F1 N1 Th1 in R-3m, no. 166 by hybrid DFT (HSE06) → calculated band gap E_g 3.29 eV; vs experiment: band gap = 3.0 eV (approximate experimental value)